Formula	Space group	System	Functional	Mean atomic volume [Å3/atom]	measured
ZrSnS2Se2	Pm	-	BEEF-vdW	27.9	-
BeO	P63/m	at a pressure of 6 GPa	r2SCAN	7.9	BeO (P63mc) at ambient pressure: volume 6.90 Å³/atom (diffraction)